DFT results

formula, space group, theory, remark, result, lab value
Sr2TaMoO6, I4/m, DFT (r2SCAN), -, highest magnetic moment on any atom 1.49 μB; saturation magnetisation μ_0M_s 0.00 T; FM stabilisation energy against the most favourable competing order -115 meV per magnetic atom, -
tetragonal Cu3LaO6, P42/nmc, DFT (r2SCAN), the magnetic order is undecided, highest magnetic moment on any atom 0.80 μB; saturation magnetisation μ_0M_s 0.11 T; magnitude of the spin polarisation P at the Fermi energy 70 %; FM stabilisation energy against the most favourable competing order -33 meV per magnetic atom, -
tetragonal TbBa5Te3, P4/nmm, DFT (r2SCAN), 4f moments left out; the magnetic order is undecided, highest magnetic moment on any atom 0.26 μB; saturation magnetisation μ_0M_s 0.02 T; magnitude of the spin polarisation P at the Fermi energy 1 %, -
rhombohedral VSrO3, R-3m, DFT (r2SCAN), -, highest magnetic moment on any atom 0.81 μB; saturation magnetisation μ_0M_s 0.00 T; magnitude of the spin polarisation P at the Fermi energy 0.00 %; FM stabilisation energy against the most favourable competing order -5 meV per magnetic atom, -
hexagonal PbTcNa2, P-6m2, DFT (r2SCAN), the magnetic order is undecided, highest magnetic moment on any atom 0.10 μB; saturation magnetisation μ_0M_s 0.00 T; magnitude of the spin polarisation P at the Fermi energy 4 %, -
NiGeO3, R-3, r2SCAN+U, -, highest magnetic moment on any atom 1.70 μB; saturation magnetisation μ_0M_s 0.00 T; FM stabilisation energy against the most favourable competing order -2.6 meV per magnetic atom, -
cubic Zn2V4N, Fd-3m, DFT (r2SCAN), the magnetic order is undecided, highest magnetic moment on any atom 0.94 μB; saturation magnetisation μ_0M_s 0.08 T; magnitude of the spin polarisation P at the Fermi energy 8 %; FM stabilisation energy against the most favourable competing order 0.8 meV per magnetic atom, -
tetragonal CoCeB4, I4/mmm, DFT (r2SCAN), -, highest magnetic moment on any atom 0.27 μB; saturation magnetisation μ_0M_s 0.08 T; magnitude of the spin polarisation P at the Fermi energy 41 %; FM stabilisation energy against the most favourable competing order 4 meV per magnetic atom, -
trigonal Sn3NiCo3TiZr2, P3m1, DFT-PBEsol, the magnetic order is undecided, highest magnetic moment on any atom 0.70 μB; saturation magnetisation μ_0M_s 0.07 T; magnitude of the spin polarisation P at the Fermi energy 100 %; FM stabilisation energy against the most favourable competing order 3 meV per magnetic atom, -
orthorhombic Mn3V, Immm, DFT (r2SCAN), the magnetic order is undecided, highest magnetic moment on any atom 3.56 μB; saturation magnetisation μ_0M_s 0.00 T; magnitude of the spin polarisation P at the Fermi energy 0.00 %, -
liebenbergite (nickel orthosilicate), -, DFT (r2SCAN), -, highest magnetic moment on any atom 1.67 μB; saturation magnetisation μ_0M_s 0.00 T; FM stabilisation energy against the most favourable competing order -7 meV per magnetic atom, "ordered moment 2.03 μB (for Ni, 2 K, neutron powder diffraction)"
Mn2Rh2S5, R3m, r2SCAN+rVV10, the magnetic order is undecided, highest magnetic moment on any atom 4.23 μB; saturation magnetisation μ_0M_s 0.00 T; magnitude of the spin polarisation P at the Fermi energy 15 %; FM stabilisation energy against the most favourable competing order -75 meV per magnetic atom, -
monoclinic LaSr, P2/c, DFT (r2SCAN), -, highest magnetic moment on any atom 0.42 μB; saturation magnetisation μ_0M_s 0.00 T; magnitude of the spin polarisation P at the Fermi energy 0.00 %; FM stabilisation energy against the most favourable competing order -50 meV per magnetic atom, -
MoMn3AlAs4, Pm, r2SCAN+rVV10, the magnetic order is undecided, highest magnetic moment on any atom 3.78 μB; saturation magnetisation μ_0M_s 0.84 T; magnitude of the spin polarisation P at the Fermi energy 12 %; FM stabilisation energy against the most favourable competing order 0.0 meV per magnetic atom, -
monoclinic Ti7B3, C2/m, DFT (r2SCAN), the magnetic order is undecided, highest magnetic moment on any atom 0.22 μB; saturation magnetisation μ_0M_s 0.00 T; magnitude of the spin polarisation P at the Fermi energy 0.00 %; FM stabilisation energy against the most favourable competing order -1 meV per magnetic atom, -
rhombohedral Ti2MnNiO6, R3, r2SCAN+U, -, highest magnetic moment on any atom 4.13 μB; saturation magnetisation μ_0M_s 0.33 T; FM stabilisation energy against the most favourable competing order -24 meV per magnetic atom, -
monoclinic RuCu5O4, P21/m, DFT (r2SCAN), the magnetic order is undecided, highest magnetic moment on any atom 1.08 μB; saturation magnetisation μ_0M_s 0.00 T; magnitude of the spin polarisation P at the Fermi energy 0.00 %; FM stabilisation energy against the most favourable competing order -52 meV per magnetic atom, -
hexagonal V3BiO6, P63/mcm, r2SCAN+U+rVV10, -, highest magnetic moment on any atom 0.92 μB; saturation magnetisation μ_0M_s 0.00 T, -
monoclinic Ti3MgSe6, C2/m, r2SCAN+rVV10, the magnetic order is undecided, highest magnetic moment on any atom 0.58 μB; saturation magnetisation μ_0M_s 0.00 T; magnitude of the spin polarisation P at the Fermi energy 0.00 %; FM stabilisation energy against the most favourable competing order -1 meV per magnetic atom, -
monoclinic Mn2GaAlAs4O16, C2, hybrid DFT (HSE06), the magnetic order is undecided, highest magnetic moment on any atom 3.25 μB; saturation magnetisation μ_0M_s 0.25 T, -
Tb4Fe2Ni2C4H, P42/mmc, DFT (r2SCAN), 4f moments left out, highest magnetic moment on any atom 1.79 μB; saturation magnetisation μ_0M_s 0.07 T; magnitude of the spin polarisation P at the Fermi energy 11 %; FM stabilisation energy against the most favourable competing order -14 meV per magnetic atom, -
hexagonal CmB2, P6/mmm, DFT (r2SCAN), -, highest magnetic moment on any atom 6.61 μB; saturation magnetisation μ_0M_s 0.00 T; magnitude of the spin polarisation P at the Fermi energy 0.00 %; FM stabilisation energy against the most favourable competing order -55.9 meV per magnetic atom, -
orthorhombic AlCo5, Cmmm, DFT (r2SCAN), -, highest magnetic moment on any atom 2.12 μB; saturation magnetisation μ_0M_s 1.54 T; magnitude of the spin polarisation P at the Fermi energy 64 %; FM stabilisation energy against the most favourable competing order 107 meV per magnetic atom, -
triclinic Mn2La8Li3Sb3O24, P-1, r2SCAN+U, the magnetic order is undecided, highest magnetic moment on any atom 4.21 μB; saturation magnetisation μ_0M_s 0.05 T; FM stabilisation energy against the most favourable competing order 0.0 meV per magnetic atom, -
monoclinic Ti5Cr4Si3O20, C2, r2SCAN+U, -, highest magnetic moment on any atom 2.41 μB; saturation magnetisation μ_0M_s 0.00 T; FM stabilisation energy against the most favourable competing order -79 meV per magnetic atom, -
Mn2FeWO6, P1, r2SCAN+U, the magnetic order is undecided, highest magnetic moment on any atom 4.17 μB; saturation magnetisation μ_0M_s 0.61 T; FM stabilisation energy against the most favourable competing order -28.4 meV per magnetic atom, -
tetragonal Mn3BeO4, I-42m, r2SCAN+U, -, highest magnetic moment on any atom 4.02 μB; saturation magnetisation μ_0M_s 0.00 T; FM stabilisation energy against the most favourable competing order -189.1 meV per magnetic atom, -
orthorhombic Ir2BaO5, Cmcm, DFT (r2SCAN), -, highest magnetic moment on any atom 0.52 μB; saturation magnetisation μ_0M_s 0.00 T; magnitude of the spin polarisation P at the Fermi energy 35 %, -
cubic Mn3ZnCuLiO8, P213, r2SCAN+U, -, highest magnetic moment on any atom 2.74 μB; saturation magnetisation μ_0M_s 0.76 T; FM stabilisation energy against the most favourable competing order 11 meV per magnetic atom, -
tetragonal VHfMg2, P4/m, DFT (r2SCAN), -, highest magnetic moment on any atom 1.96 μB; saturation magnetisation μ_0M_s 0.00 T; magnitude of the spin polarisation P at the Fermi energy 0.00 %, -
monoclinic VNb2S9, P21/m, r2SCAN+rVV10, -, highest magnetic moment on any atom 0.85 μB; saturation magnetisation μ_0M_s 0.01 T; magnitude of the spin polarisation P at the Fermi energy 55 %; FM stabilisation energy against the most favourable competing order -12 meV per magnetic atom, -
orthorhombic CoNbB, Pmma, DFT (r2SCAN), the magnetic order is undecided, highest magnetic moment on any atom 1.31 μB; saturation magnetisation μ_0M_s 0.00 T; magnitude of the spin polarisation P at the Fermi energy 0.00 %; FM stabilisation energy against the most favourable competing order -1 meV per magnetic atom, -